Relaxed structures from a DFT study of C on Si's site in ZrSiO4 (I41/amd)

They can include metastable forms and reference structures, such as a clean host or a free molecule. Learned potentials proposed many of the starting structures, and made any amorphous part.

A periodic cell (CO64Si15Zr16, charge -1, net moment 1 μB), relaxed in HSE06 with forces of up to 0.30 eV/Å left:
96
Lattice="6.6226 -6.6226 5.988 6.6226 6.6226 5.988 -6.6226 -6.6226 5.988" pbc="T T T"
O 1.228 -1.665 2.675
O -1.208 -1.644 2.669
Si 0.007 -1.658 3.745
Zr 3.311 1.657 3.704
O 3.308 -0.442 4.149
O 3.325 -2.872 4.18
O -0.001 -2.88 4.815
O 0.029 -0.455 4.821
Zr 0.015 -4.967 5.245
Si 3.319 -1.649 5.245
O 2.055 1.656 5.542
O -4.491 -4.966 5.605
O -2.07 -4.966 5.646
O 4.497 1.656 5.639
O 2.129 -4.966 5.67
O 4.577 -4.966 5.694
O 2.096 -1.658 6.313
O 4.528 -1.657 6.324
Si -3.292 -4.966 6.705
Zr 0.013 -1.636 6.741
Si 3.242 1.657 6.673
Si 3.346 -4.967 6.76
Zr 6.647 -1.684 6.773
Zr 6.646 4.997 6.771
O 0.005 -6.183 7.161
O 6.846 -6.059 7.213
O 6.845 -3.873 7.213
O 0.005 -3.749 7.161
O 6.62 0.435 7.16
O 6.62 2.878 7.16
O -3.296 -6.18 7.788
O 3.312 -6.194 7.813
O -3.295 -3.753 7.788
O 3.312 -3.738 7.813
O 3.258 0.445 7.768
O 3.258 2.867 7.769
C 7.139 -4.966 7.892
Zr -3.301 -8.281 8.236
Zr 3.316 -8.268 8.228
Si 0.003 -4.966 8.241
Zr 3.316 -1.664 8.23
Si 6.619 1.656 8.227
O -1.215 -8.286 8.669
O 1.218 -8.293 8.669
O 5.415 -1.667 8.656
O -1.216 -1.647 8.669
O 1.218 -1.64 8.669
O 7.851 -1.645 8.663
O 7.767 -4.966 9.044
O -1.239 -4.966 9.296
O 1.193 -4.966 9.33
O 5.396 1.657 9.294
O 7.827 1.657 9.323
O 5.303 -4.967 9.483
Si 0.001 -8.283 9.746
Si 6.629 -1.652 9.733
Si 0.001 -1.65 9.746
Zr 3.312 1.656 9.684
Zr 3.398 -4.966 9.775
Zr 9.929 1.655 9.76
O 3.333 -9.506 10.14
O 9.93 -2.868 10.137
O 3.333 -0.426 10.141
O 3.305 -7.083 10.157
O 3.305 -2.849 10.157
O 9.948 -0.438 10.169
O -0.001 -9.505 10.829
O -0.006 -7.071 10.817
O -0.005 -2.862 10.816
O 6.651 -2.856 10.808
O 0 -0.426 10.828
O 6.622 -0.43 10.802
Zr 6.47 -4.966 11.09
Zr 0.024 -11.589 11.181
Si 3.328 -8.292 11.227
Zr -0.01 -4.965 11.228
Si 9.942 -1.662 11.233
Si 3.328 -1.64 11.227
O 2.055 -4.966 11.686
O 4.488 -4.966 11.772
O 2.126 -8.293 12.313
O 4.544 -8.279 12.305
O 4.545 -1.654 12.305
O 8.719 -1.652 12.301
O 11.151 -1.653 12.312
O 2.126 -1.64 12.314
Zr 6.636 -1.673 12.727
Si 3.243 -4.966 12.777
O 6.605 -6.2 13.146
O 6.605 -3.732 13.147
O 3.26 -6.185 13.847
O 3.26 -3.747 13.847
Zr 3.321 -8.274 14.225
Si 6.602 -4.966 14.187
O 5.393 -4.966 15.286
O 7.82 -4.966 15.276

A periodic cell (CO64Si15Zr16, charge -2), relaxed in HSE06:
96
Lattice="6.6226 -6.6226 5.988 6.6226 6.6226 5.988 -6.6226 -6.6226 5.988" pbc="T T T"
O 1.236 -1.675 2.675
O -1.191 -1.611 2.653
Si 0.014 -1.661 3.74
Zr 3.315 1.656 3.734
O 3.321 -2.876 4.186
O 3.336 -0.449 4.191
O -0.033 -2.878 4.817
O 0.049 -0.458 4.811
Zr -0.158 -4.966 5.293
Si 3.332 -1.666 5.261
O -4.542 -4.966 5.415
O 2.062 1.656 5.568
O -2.233 -4.967 5.717
O 2.062 -4.967 5.682
O 4.517 -4.966 5.69
O 4.508 1.656 5.672
O 2.106 -1.669 6.323
O 4.55 -1.691 6.335
Zr 0.009 -1.629 6.74
Si 3.245 1.656 6.695
Si -3.662 -4.966 6.825
Si 3.287 -4.966 6.755
Zr 6.666 -1.741 6.766
Zr 6.666 5.054 6.767
O 6.958 -6.074 7.13
O 6.959 -3.859 7.132
O -0.038 -6.187 7.175
O -0.038 -3.746 7.175
O 6.612 0.425 7.177
O 6.612 2.888 7.177
C 7.738 -4.965 7.676
O -3.222 -6.222 7.836
O 3.287 -6.193 7.816
O -3.221 -3.711 7.836
O 3.287 -3.739 7.816
O 3.264 0.431 7.769
O 3.265 2.882 7.769
Zr 3.318 -8.262 8.239
Zr 3.318 -1.671 8.238
Si 6.607 1.657 8.241
Zr -3.286 -8.257 8.254
Si -0.019 -4.966 8.253
O 5.432 -1.699 8.641
O -1.208 -8.284 8.672
O 1.22 -8.285 8.669
O -1.207 -1.649 8.672
O 1.22 -1.649 8.669
O 7.859 -1.635 8.663
O 7.877 -4.966 9.064
O -1.221 -4.966 9.347
O 1.189 -4.966 9.323
O 5.377 1.656 9.313
O 7.803 1.656 9.335
O 5.293 -4.966 9.462
Si 0.006 -8.274 9.746
Si 0.006 -1.659 9.746
Si 6.636 -1.649 9.729
Zr 3.285 1.657 9.712
Zr 3.384 -4.966 9.767
Zr 9.883 1.657 9.765
O 3.352 -9.478 10.123
O 3.352 -0.455 10.122
O 3.303 -7.071 10.164
O 3.303 -2.861 10.163
O 9.959 -2.861 10.178
O 9.944 -0.434 10.174
O -0.021 -9.496 10.817
O 0.014 -7.075 10.834
O 0.013 -2.857 10.834
O 6.671 -2.852 10.8
O -0.02 -0.437 10.816
O 6.59 -0.432 10.805
Zr 6.492 -4.967 11.008
Zr -0.011 -11.589 11.201
Si 3.335 -8.287 11.227
Zr -0.005 -4.966 11.242
Si 3.335 -1.646 11.227
Si 9.955 -1.644 11.248
O 2.057 -4.966 11.689
O 4.495 -4.966 11.756
O 2.12 -8.306 12.303
O 4.547 -8.25 12.303
O 4.546 -1.681 12.304
O 2.12 -1.627 12.302
O 8.728 -1.64 12.311
O 11.172 -1.618 12.323
Zr 6.631 -1.681 12.729
Si 3.255 -4.966 12.776
O 6.574 -6.208 13.132
O 6.574 -3.724 13.132
O 3.249 -6.19 13.839
O 3.249 -3.742 13.839
Zr 3.337 -8.298 14.241
Si 6.561 -4.966 14.167
O 7.79 -4.966 15.219
O 5.353 -4.967 15.271

A periodic cell (CO64Si15Zr16, charge +1, net moment 1 μB), relaxed in HSE06 with forces of up to 0.27 eV/Å left:
96
Lattice="6.6226 -6.6226 5.988 6.6226 6.6226 5.988 -6.6226 -6.6226 5.988" pbc="T T T"
O 1.206 -1.63 2.645
O -1.215 -1.671 2.664
Si 0.002 -1.637 3.74
Zr 3.418 1.655 3.789
O 3.296 -2.868 4.153
O 3.311 -0.434 4.181
O 0.006 -2.848 4.824
O 0.021 -0.394 4.782
Zr -0.012 -4.968 5.237
Si 3.307 -1.661 5.245
O 2.07 -4.967 5.639
O 4.5 -4.967 5.629
O -4.575 -4.968 5.711
O -2.122 -4.967 5.674
O 2.138 1.655 5.72
O 4.576 1.655 5.689
O 4.53 -1.663 6.319
O 2.094 -1.647 6.327
Si 3.281 -4.968 6.71
Zr 0.005 -1.657 6.746
Si -3.337 -4.968 6.766
Zr 6.611 -1.615 6.767
Si 3.361 1.655 6.774
Zr 6.611 4.926 6.766
O 0.009 -6.186 7.158
O 6.42 -6.041 7.249
O 0.009 -3.749 7.158
O 6.637 0.441 7.159
O 6.637 2.869 7.16
O 6.42 -3.894 7.251
O -3.296 -6.185 7.841
O 3.287 -6.183 7.792
O -3.298 -3.75 7.841
O 3.288 -3.752 7.793
O 3.352 0.438 7.844
O 3.352 2.872 7.844
C 6.116 -4.968 7.899
Zr -3.303 -8.277 8.235
Zr 3.306 -8.285 8.242
Si 0.032 -4.967 8.226
Zr 3.306 -1.65 8.242
Si 6.629 1.655 8.243
O 7.828 -1.682 8.633
O -1.21 -8.289 8.675
O 1.215 -8.295 8.675
O -1.21 -1.646 8.675
O 1.215 -1.641 8.674
O 5.407 -1.64 8.652
O 5.47 -4.97 9.006
O -1.159 -4.967 9.327
O 1.248 -4.967 9.307
O 5.419 1.655 9.325
O 7.849 1.655 9.302
O 7.927 -4.969 9.391
Zr 3.304 -4.968 9.682
Si 6.625 -1.675 9.728
Zr 9.933 1.655 9.708
Si 0.003 -8.288 9.756
Si 0.003 -1.647 9.756
Zr 3.322 1.655 9.758
O 3.323 -7.059 10.144
O 3.323 -2.875 10.144
O 9.919 -0.443 10.142
O 3.305 -9.495 10.167
O 9.933 -2.878 10.169
O 3.305 -0.44 10.167
O 0.01 -7.064 10.825
O 0.01 -2.871 10.825
O 6.644 -2.919 10.769
O 6.629 -0.465 10.812
O 0.001 -9.492 10.865
O 0.001 -0.443 10.864
Zr -0.012 -11.59 11.189
Si 3.311 -8.272 11.233
Zr 0.047 -4.967 11.231
Zr 6.7 -4.968 11.25
Si 3.311 -1.662 11.233
Si 9.93 -1.651 11.233
O 2.134 -4.968 11.63
O 4.571 -4.968 11.558
O 2.092 -8.283 12.312
O 4.535 -8.269 12.306
O 2.092 -1.651 12.312
O 4.535 -1.667 12.306
O 8.717 -1.665 12.315
O 11.152 -1.649 12.307
Si 3.373 -4.968 12.684
Zr 6.627 -1.655 12.735
O 6.64 -6.182 13.145
O 6.64 -3.753 13.145
O 3.359 -6.18 13.771
O 3.359 -3.755 13.771
Zr 3.32 -8.281 14.223
Si 6.642 -4.967 14.22
O 5.426 -4.967 15.298
O 7.848 -4.967 15.31

A periodic cell (CO64Si15Zr16, charge +1, net moment 1 μB), relaxed in HSE06 with forces of up to 0.20 eV/Å left:
96
Lattice="6.6226 -6.6226 5.988 6.6226 6.6226 5.988 -6.6226 -6.6226 5.988" pbc="T T T"
O -1.215 -1.66 2.662
O 1.216 -1.685 2.67
Si -0.002 -1.652 3.747
Zr 3.299 1.655 3.693
O 3.313 -2.878 4.165
O 3.299 -0.44 4.161
O -0.001 -2.856 4.835
O -0.026 -0.404 4.787
Zr 0.004 -4.967 5.239
Si 3.308 -1.658 5.242
O 2.084 1.655 5.608
O -4.528 -4.967 5.663
O -2.092 -4.967 5.654
O 2.102 -4.967 5.66
O 4.549 -4.968 5.696
O 4.511 1.655 5.651
O 4.524 -1.672 6.327
O 2.086 -1.65 6.319
Si -3.307 -4.968 6.731
Si 3.312 -4.968 6.743
Si 3.292 1.655 6.718
Zr -0.006 -1.652 6.753
Zr 6.626 -1.635 6.784
Zr 6.626 4.947 6.784
O -0.01 -6.187 7.167
O -0.011 -3.747 7.167
O 6.615 0.441 7.157
O 6.615 2.87 7.157
O 6.704 -6.056 7.339
O 6.701 -3.881 7.343
O -3.297 -6.184 7.81
O 3.281 -6.178 7.833
O -3.297 -3.751 7.811
O 3.282 -3.757 7.834
O 3.287 0.442 7.799
O 3.287 2.868 7.799
Zr -3.305 -8.288 8.237
Zr 3.3 -8.29 8.236
Si -0.037 -4.967 8.23
C 6.761 -4.971 8.172
Zr 3.3 -1.645 8.236
Si 6.624 1.656 8.241
O -1.213 -8.307 8.681
O 1.21 -8.301 8.683
O 5.408 -1.651 8.65
O -1.213 -1.628 8.681
O 1.21 -1.634 8.682
O 7.838 -1.628 8.658
O 5.566 -4.967 8.985
O 7.738 -4.971 9.147
O -1.242 -4.967 9.317
O 1.173 -4.967 9.325
O 5.408 1.656 9.312
O 7.846 1.655 9.306
Zr 3.193 -4.968 9.707
Si 6.621 -1.66 9.735
Zr 3.308 1.655 9.73
Zr 9.943 1.655 9.724
Si -0.003 -8.3 9.768
Si -0.003 -1.635 9.768
O 9.921 -2.872 10.149
O 3.314 -9.491 10.151
O 3.316 -7.056 10.152
O 3.316 -2.879 10.151
O 3.314 -0.443 10.151
O 9.935 -0.435 10.152
O -0.007 -7.07 10.829
O -0.006 -2.865 10.829
O 6.598 -2.907 10.775
O 6.622 -0.455 10.822
O 0 -9.502 10.887
O 0 -0.433 10.886
Si 3.312 -8.276 11.232
Zr -0.034 -4.967 11.24
Zr 6.65 -4.967 11.228
Si 3.312 -1.659 11.232
Si 9.931 -1.655 11.231
Zr 0.005 -11.591 11.265
O 4.53 -4.968 11.547
O 2.091 -4.968 11.639
O 2.093 -8.281 12.312
O 4.53 -8.276 12.31
O 2.094 -1.654 12.312
O 4.53 -1.659 12.31
O 8.709 -1.662 12.308
O 11.147 -1.64 12.315
Si 3.34 -4.968 12.687
Zr 6.617 -1.659 12.741
O 6.623 -6.175 13.139
O 6.623 -3.76 13.139
O 3.346 -6.179 13.773
O 3.346 -3.756 13.773
Zr 3.317 -8.27 14.225
Si 6.623 -4.967 14.232
O 5.413 -4.967 15.317
O 7.834 -4.967 15.314

A periodic cell (CO64Si15Zr16, charge +2), relaxed in DD-RSH-CAM with forces of up to 0.23 eV/Å left:
96
Lattice="6.6226 -6.6226 5.988 6.6226 6.6226 5.988 -6.6226 -6.6226 5.988" pbc="T T T"
O -1.182 -1.619 2.63
O 1.191 -1.614 2.604
Si 0.016 -1.637 3.73
Zr 3.382 1.666 3.703
O 3.323 -2.865 4.148
O 3.306 -0.443 4.149
O 0.014 -2.867 4.785
O 0.084 -0.448 4.821
Zr 0.024 -4.968 5.231
Si 3.332 -1.658 5.23
O -4.505 -5.055 5.59
O -2.086 -4.986 5.64
O 2.173 -4.964 5.642
O 4.528 1.646 5.63
O 2.105 1.653 5.581
O 4.629 -4.977 5.697
O 2.13 -1.681 6.323
O 4.556 -1.677 6.294
Si -3.31 -4.979 6.697
Si 3.376 -4.981 6.74
Zr 0.026 -1.664 6.73
Zr 6.659 -1.598 6.733
Si 3.299 1.643 6.696
Zr 6.622 4.759 6.737
O 0.008 -6.173 7.127
O 7.116 -3.937 7.138
O 0.01 -3.755 7.139
O 6.629 0.412 7.149
O 6.623 2.797 7.149
O -3.368 -6.162 7.811
O 3.304 -6.194 7.811
O -3.284 -3.768 7.778
O 3.332 -3.785 7.836
O 3.314 0.433 7.772
O 3.314 2.846 7.779
Zr -3.295 -8.291 8.223
Zr 3.298 -8.291 8.224
O 5.74 -5.084 8.243
Si -0.013 -4.969 8.195
C 6.926 -4.541 8.212
Zr 3.315 -1.679 8.224
Si 6.636 1.598 8.246
O -1.205 -8.274 8.648
O 1.205 -8.295 8.634
O 5.458 -1.745 8.606
O 7.848 -1.663 8.644
O -1.187 -1.618 8.677
O 1.218 -1.627 8.683
O 7.686 -4.701 9.174
O -1.219 -4.982 9.279
O 1.16 -4.98 9.304
O 5.427 1.623 9.297
O 7.841 1.631 9.308
O 5.311 -5.231 9.535
Si 0.006 -8.276 9.711
Si 6.637 -1.675 9.722
Zr 3.352 1.628 9.691
Zr 9.927 1.648 9.729
Zr 3.192 -4.99 9.76
Si 0.012 -1.623 9.763
O 3.332 -9.515 10.141
O 3.268 -7.098 10.143
O 9.957 -2.872 10.128
O 3.351 -0.476 10.119
O 3.306 -2.891 10.155
O 9.961 -0.449 10.156
O 0.019 -9.481 10.809
O 0.012 -7.07 10.794
O -0.003 -2.882 10.8
O 6.604 -2.884 10.796
O 6.623 -0.46 10.788
O 0.012 -0.442 10.916
Zr 0.042 -11.543 11.033
Si 3.324 -8.302 11.218
Zr -0.016 -5.001 11.193
Si 3.311 -1.671 11.217
Si 9.951 -1.668 11.219
Zr 6.603 -4.978 11.289
O 2.068 -4.985 11.66
O 4.5 -4.986 11.669
O 2.115 -8.29 12.3
O 4.542 -8.276 12.29
O 2.088 -1.667 12.286
O 4.51 -1.653 12.308
O 8.734 -1.672 12.285
O 11.164 -1.682 12.299
Si 3.291 -4.977 12.735
Zr 6.626 -1.65 12.7
O 6.631 -6.175 13.121
O 6.617 -3.76 13.117
O 3.296 -6.181 13.812
O 3.282 -3.764 13.801
Zr 3.345 -8.275 14.215
Si 6.622 -4.965 14.175
O 7.83 -4.964 15.247
O 5.431 -4.96 15.267

A periodic cell (CO64Si15Zr16, charge +1, net moment 1 μB), relaxed in DD-RSH-CAM with forces of up to 0.51 eV/Å left:
96
Lattice="6.6226 -6.6226 5.988 6.6226 6.6226 5.988 -6.6226 -6.6226 5.988" pbc="T T T"
O -1.209 -1.679 2.671
O 1.203 -1.641 2.665
Si -0.002 -1.64 3.749
Zr 3.478 1.655 3.731
O 3.302 -2.857 4.163
O 3.315 -0.436 4.168
O -0.003 -2.838 4.836
O 0.023 -0.397 4.785
Zr -0.009 -4.968 5.237
Si 3.309 -1.651 5.245
O 4.5 -4.968 5.649
O 2.099 1.654 5.56
O -4.542 -4.968 5.705
O -2.112 -4.968 5.665
O 2.089 -4.968 5.657
O 4.529 1.655 5.658
O 4.517 -1.656 6.326
O 2.096 -1.647 6.319
Si 3.299 -4.968 6.729
Si 3.28 1.655 6.701
Si -3.313 -4.968 6.751
Zr 0.006 -1.654 6.76
Zr 6.615 -1.644 6.781
Zr 6.615 4.954 6.781
O 0.015 -6.181 7.168
O 0.014 -3.755 7.168
O 6.629 0.447 7.163
O 6.629 2.863 7.163
O 6.501 -6.047 7.308
O 6.499 -3.889 7.308
O -3.275 -6.168 7.843
O 3.29 -6.178 7.807
O -3.275 -3.767 7.843
O 3.29 -3.758 7.806
O 3.276 0.451 7.785
O 3.276 2.859 7.785
C 6.448 -4.967 8.131
Zr -3.3 -8.289 8.239
Zr 3.301 -8.289 8.238
Si 0.05 -4.968 8.229
Zr 3.301 -1.647 8.238
Si 6.616 1.655 8.244
O -1.203 -8.296 8.685
O 1.205 -8.304 8.683
O 7.826 -1.673 8.653
O -1.203 -1.64 8.685
O 1.204 -1.633 8.683
O 5.413 -1.635 8.659
O 7.672 -4.968 8.917
O 5.506 -4.967 9.123
O -1.149 -4.968 9.329
O 1.245 -4.968 9.314
O 5.402 1.655 9.31
O 7.822 1.655 9.317
Zr 3.334 -4.968 9.672
Si 6.621 -1.674 9.737
Zr 3.291 1.655 9.728
Zr 9.932 1.655 9.735
Si 0.002 -8.297 9.771
Si 0.002 -1.639 9.77
O 3.31 -9.492 10.155
O 3.325 -7.07 10.15
O 3.325 -2.866 10.151
O 9.938 -2.877 10.157
O 9.924 -0.456 10.151
O 3.309 -0.444 10.155
O 0.006 -7.075 10.832
O 0.006 -2.861 10.832
O 6.646 -2.917 10.773
O 6.62 -0.475 10.824
O -0.005 -9.493 10.884
O -0.005 -0.443 10.883
Si 3.313 -8.279 11.232
Si 3.313 -1.656 11.232
Si 9.931 -1.662 11.233
Zr -0.021 -11.591 11.282
Zr 0.049 -4.968 11.251
Zr 6.582 -4.968 11.267
O 2.122 -4.968 11.643
O 4.532 -4.968 11.609
O 2.107 -8.294 12.319
O 4.528 -8.27 12.309
O 4.528 -1.665 12.309
O 8.719 -1.666 12.307
O 11.14 -1.657 12.314
O 2.107 -1.641 12.319
Si 3.327 -4.968 12.714
Zr 6.629 -1.659 12.748
O 6.62 -6.165 13.149
O 6.62 -3.77 13.149
O 3.332 -6.175 13.791
O 3.332 -3.761 13.791
Zr 3.323 -8.27 14.227
Si 6.622 -4.968 14.246
O 5.414 -4.968 15.319
O 7.824 -4.968 15.325

A periodic cell (CO64Si15Zr16), relaxed in DD-RSH-CAM with forces of up to 0.17 eV/Å left:
96
Lattice="6.6226 -6.6226 5.988 6.6226 6.6226 5.988 -6.6226 -6.6226 5.988" pbc="T T T"
O -1.208 -1.673 2.668
O 1.209 -1.672 2.669
Si 0 -1.66 3.747
Zr 3.3 1.655 3.69
O 3.31 -2.866 4.161
O 3.302 -0.449 4.158
O 0 -2.866 4.823
O 0 -0.449 4.814
Zr 0 -4.968 5.24
Si 3.311 -1.657 5.24
O 2.091 1.655 5.581
O 4.507 1.655 5.642
O -4.518 -4.968 5.667
O -2.102 -4.968 5.656
O 2.102 -4.968 5.656
O 4.519 -4.967 5.666
O 2.102 -1.657 6.319
O 4.518 -1.666 6.322
Si -3.308 -4.968 6.733
Si 3.308 -4.968 6.732
Zr 0 -1.639 6.748
Si 3.287 1.655 6.699
Zr 6.623 -1.665 6.788
Zr 6.624 4.98 6.79
O 0.001 -6.183 7.166
O 0.001 -3.753 7.165
O 6.623 0.446 7.155
O 6.623 2.865 7.155
O 6.622 -6.05 7.331
O 6.623 -3.89 7.336
O -3.294 -6.176 7.812
O 3.295 -6.176 7.812
O -3.295 -3.759 7.812
O 3.295 -3.76 7.812
O 3.281 0.449 7.784
O 3.281 2.861 7.784
Zr -3.302 -8.288 8.233
Zr 3.303 -8.288 8.235
Si 0 -4.967 8.234
C 6.623 -4.966 8.234
Zr 3.303 -1.648 8.234
Si 6.623 1.656 8.233
O -1.206 -8.31 8.684
O 1.206 -8.31 8.684
O -1.205 -1.626 8.683
O 1.206 -1.626 8.683
O 5.415 -1.64 8.655
O 7.831 -1.639 8.656
O 5.542 -4.968 9.135
O 7.703 -4.968 9.134
O -1.209 -4.967 9.313
O 1.21 -4.967 9.312
O 5.408 1.655 9.302
O 7.838 1.655 9.302
Zr 3.323 -4.967 9.68
Si 6.623 -1.653 9.735
Zr 3.295 1.656 9.719
Zr 9.952 1.656 9.717
Si 0 -8.304 9.769
Si 0 -1.632 9.768
O 3.313 -9.489 10.149
O 3.322 -7.072 10.146
O 3.322 -2.862 10.146
O 9.924 -2.863 10.146
O 3.313 -0.446 10.149
O 9.934 -0.446 10.148
O 0 -7.083 10.825
O 0 -2.851 10.825
O 6.623 -2.863 10.801
O 6.623 -0.447 10.812
O 0 -9.5 10.887
O 0 -0.435 10.885
Zr 6.622 -4.968 11.122
Si 3.313 -8.28 11.228
Zr 0.002 -4.966 11.228
Si 3.313 -1.655 11.228
Si 9.933 -1.655 11.228
Zr 0.001 -11.591 11.333
O 2.117 -4.968 11.631
O 4.533 -4.968 11.571
O 2.105 -8.289 12.31
O 4.522 -8.28 12.307
O 4.522 -1.655 12.307
O 8.724 -1.655 12.307
O 2.105 -1.645 12.31
O 11.141 -1.646 12.31
Si 3.336 -4.968 12.688
Zr 6.622 -1.674 12.738
O 6.623 -6.173 13.137
O 6.623 -3.762 13.136
O 3.342 -6.174 13.772
O 3.342 -3.761 13.772
Zr 3.321 -8.27 14.221
Si 6.623 -4.967 14.222
O 5.418 -4.967 15.307
O 7.829 -4.967 15.308

A periodic cell (CO64Si15Zr16, charge -1, net moment 1 μB), relaxed in DD-RSH-CAM with forces of up to 0.25 eV/Å left:
96
Lattice="6.6226 -6.6226 5.988 6.6226 6.6226 5.988 -6.6226 -6.6226 5.988" pbc="T T T"
O -1.221 -1.656 2.709
O 1.232 -1.668 2.707
Zr 3.334 1.655 3.7
Si 0.005 -1.657 3.754
O 3.331 -2.871 4.189
O 3.315 -0.448 4.152
O 0.003 -2.871 4.829
O 0.027 -0.454 4.83
Zr 0.013 -4.976 5.247
Si 3.325 -1.65 5.241
O 2.069 1.653 5.534
O -4.477 -4.968 5.614
O -2.067 -4.97 5.645
O 4.486 1.649 5.629
O 2.146 -4.969 5.669
O 4.576 -4.968 5.695
O 2.114 -1.659 6.313
O 4.535 -1.655 6.318
Si -3.276 -4.966 6.706
Zr 0.011 -1.64 6.739
Si 3.242 1.652 6.671
Si 3.353 -4.97 6.762
Zr 6.646 -1.622 6.761
Zr 6.651 4.979 6.769
O 6.599 2.804 7.147
O 0.008 -6.173 7.158
O 6.863 -5.982 7.235
O 6.847 -3.862 7.22
O 0.008 -3.755 7.16
O 6.621 0.407 7.176
O -3.28 -6.164 7.796
O 3.315 -6.186 7.817
O -3.282 -3.753 7.779
O 3.324 -3.745 7.81
O 3.263 0.444 7.761
O 3.25 2.848 7.771
C 7.146 -4.925 7.875
Zr -3.311 -8.28 8.224
Zr 3.327 -8.271 8.219
Si 0.004 -4.965 8.236
Zr 3.316 -1.67 8.233
Si 6.612 1.634 8.236
O 5.434 -1.677 8.635
O -1.209 -8.282 8.677
O 1.21 -8.29 8.67
O -1.21 -1.643 8.659
O 1.214 -1.64 8.655
O 7.842 -1.641 8.651
O 7.765 -4.918 8.983
O -1.233 -4.963 9.291
O 1.177 -4.964 9.329
O 5.396 1.639 9.298
O 7.812 1.647 9.331
O 5.292 -4.975 9.531
Si 0.004 -8.278 9.746
Si 6.632 -1.663 9.726
Si 0.003 -1.644 9.733
Zr 3.312 1.655 9.683
Zr 3.376 -4.972 9.783
Zr 9.923 1.655 9.761
O 3.325 -9.507 10.148
O 9.919 -2.863 10.125
O 3.351 -0.436 10.13
O 3.294 -7.086 10.167
O 3.317 -2.843 10.155
O 9.94 -0.451 10.166
O 0.004 -9.484 10.842
O -0.002 -7.072 10.825
O -0.006 -2.864 10.779
O 6.648 -2.863 10.796
O 0.005 -0.416 10.792
O 6.622 -0.446 10.791
Zr 6.453 -4.962 11.13
Zr 0.023 -11.593 11.167
Si 3.316 -8.295 11.223
Zr -0.005 -4.936 11.228
Si 9.915 -1.668 11.232
Si 3.356 -1.638 11.226
O 2.059 -4.971 11.691
O 4.476 -4.965 11.798
O 2.112 -8.295 12.307
O 4.525 -8.275 12.302
O 4.575 -1.657 12.293
O 8.691 -1.656 12.288
O 11.086 -1.681 12.32
O 2.191 -1.624 12.322
Zr 6.636 -1.671 12.732
Si 3.232 -4.966 12.791
O 6.598 -3.746 13.145
O 6.598 -6.189 13.151
O 3.245 -6.181 13.852
O 3.249 -3.759 13.859
Zr 3.319 -8.275 14.225
Si 6.597 -4.964 14.191
O 5.401 -4.959 15.291
O 7.807 -4.962 15.278

A periodic cell (CO64Si15Zr16, charge -2), relaxed in DD-RSH-CAM with forces of up to 0.25 eV/Å left:
96
Lattice="6.6226 -6.6226 5.988 6.6226 6.6226 5.988 -6.6226 -6.6226 5.988" pbc="T T T"
O 1.229 -1.67 2.676
O -1.183 -1.611 2.652
Si 0.012 -1.657 3.739
Zr 3.311 1.657 3.726
O 3.32 -2.867 4.188
O 3.335 -0.458 4.189
O -0.031 -2.867 4.815
O 0.043 -0.46 4.811
Zr -0.157 -4.967 5.289
Si 3.33 -1.665 5.261
O -4.527 -4.966 5.411
O 2.074 1.656 5.568
O -2.236 -4.966 5.714
O 2.077 -4.966 5.683
O 4.513 -4.966 5.689
O 4.502 1.656 5.671
O 2.112 -1.666 6.325
O 4.54 -1.69 6.334
Zr 0.004 -1.628 6.738
Si 3.249 1.656 6.695
Si -3.658 -4.966 6.825
Si 3.294 -4.966 6.756
Zr 6.671 -1.739 6.767
Zr 6.671 5.053 6.766
O 6.976 -6.065 7.118
O 6.976 -3.868 7.119
O -0.037 -6.177 7.172
O -0.037 -3.756 7.172
O 6.612 0.433 7.179
O 6.611 2.88 7.179
C 7.751 -4.965 7.668
O -3.225 -6.217 7.835
O 3.289 -6.187 7.816
O -3.224 -3.715 7.835
O 3.289 -3.746 7.816
O 3.267 0.439 7.769
O 3.268 2.873 7.769
Zr 3.32 -8.26 8.241
Zr 3.32 -1.672 8.242
Si 6.61 1.656 8.242
Zr -3.288 -8.257 8.252
Si -0.026 -4.966 8.251
O 5.439 -1.699 8.64
O -1.2 -8.28 8.673
O 1.211 -8.28 8.666
O -1.201 -1.653 8.673
O 1.211 -1.653 8.666
O 7.852 -1.64 8.664
O 7.878 -4.966 9.052
O -1.22 -4.966 9.344
O 1.173 -4.966 9.323
O 5.386 1.656 9.312
O 7.796 1.657 9.337
O 5.287 -4.967 9.477
Si 0.006 -8.272 9.745
Si 0.006 -1.661 9.745
Si 6.635 -1.653 9.727
Zr 3.289 1.656 9.717
Zr 3.374 -4.966 9.776
Zr 9.885 1.656 9.766
O 3.35 -9.469 10.123
O 3.35 -0.463 10.123
O 3.302 -7.076 10.166
O 3.303 -2.856 10.166
O 9.958 -2.852 10.178
O 9.943 -0.443 10.176
O -0.018 -9.485 10.815
O 0.013 -7.082 10.834
O 0.013 -2.851 10.833
O 6.665 -2.85 10.799
O -0.018 -0.448 10.813
O 6.592 -0.443 10.802
Zr 6.479 -4.966 11.013
Zr -0.001 -11.59 11.202
Si 3.335 -8.286 11.227
Zr -0.008 -4.966 11.245
Si 3.335 -1.646 11.227
Si 9.953 -1.645 11.249
O 2.059 -4.966 11.693
O 4.48 -4.967 11.767
O 2.127 -8.303 12.3
O 4.54 -8.252 12.302
O 4.54 -1.68 12.302
O 2.127 -1.63 12.3
O 8.735 -1.644 12.313
O 11.163 -1.62 12.323
Zr 6.627 -1.682 12.725
Si 3.249 -4.966 12.783
O 6.573 -6.2 13.136
O 6.573 -3.732 13.136
O 3.245 -6.183 13.843
O 3.245 -3.75 13.844
Zr 3.335 -8.298 14.241
Si 6.56 -4.966 14.171
O 7.782 -4.966 15.22
O 5.362 -4.966 15.272
